Mg$_2$OsH$_6$ [No. 225] / the RPA on formation and cohesion (on PBE's orbitals) / E$_f$ (RPA): -0.33 eV atom⁻¹ / RPA cohesive energy: 3.11 eV atom⁻¹
CrRu$_2$Be [No. 225] / DFT (r2SCAN) / magnetization M: 0.00 μB/atom
NiOs5P [P4/mmm] / DFT (r2SCAN) / formation energy from the elements: 0.36 eV atom⁻¹
LiVF$_4$ [No. 109] / r2SCAN+rVV10 / magnetization M: 0.33 μB/atom
cubic barium metatitanate [No. 221] / DFT (PBE) / V/N: 13.0 Å³ per atom [experimental value: volume = 13.14 Å³/atom (298 K, diffraction)]
Zr$_4$P$_3$ [No. 166] / r2SCAN+rVV10 / crystallographic density D$_x$: 5.49 g/cm3 / cohesive energy per atom: 6.20 eV atom⁻¹ / electronic DOS g(E$_F$): 0.501 per eV per atom
rocksalt stannous telluride [No. 225] / HSEsol / theoretical lowest direct bandgap: 0.07 eV / crystallographic density D$_x$: 6.59 g/cm3 / E$_{compound}$ − E$_{competing}$ phases: -50 meV atom⁻¹ [experimental value: band gap = 0.2 eV, density = 6.45 g/cm³ (cubic)]
K6TcAs3O [P63mc] / DFT (r2SCAN) / crystallographic density D$_x$: 2.94 g/cm3 / E$_{compound}$ − E$_{competing}$ phases: 44 meV atom⁻¹ / cohesive energy per atom: 2.77 eV atom⁻¹ / electronic DOS g(E$_F$): 0.35 per eV per atom